SrCrF4 (I4/mcm): theory against experiment

### Lattice constant c
| source | value | notes |
|---|---|---|
| hybrid DFT (HSE06) | 10.91 Å | calculated |
| experiment | 10.92 Å | diffraction |

### Lattice constant a
| source | value | notes |
|---|---|---|
| hybrid DFT (HSE06) | 5.719 Å | calculated |
| experiment | 5.673 Å | diffraction |

### Volume
| source | value | notes |
|---|---|---|
| DFT-PBE | 15.26 Å³/atom | calculated |
| DFT (r2SCAN) | 14.65 Å³/atom | calculated |
| r2SCAN+rVV10 | 14.43 Å³/atom | calculated |
| hybrid DFT (HSE06) | 14.85 Å³/atom | calculated |
| r2SCAN+U | 14.66 Å³/atom | calculated |
| r2SCAN+U+rVV10 | 14.44 Å³/atom | calculated |
| experiment | 14.64 Å³/atom | diffraction |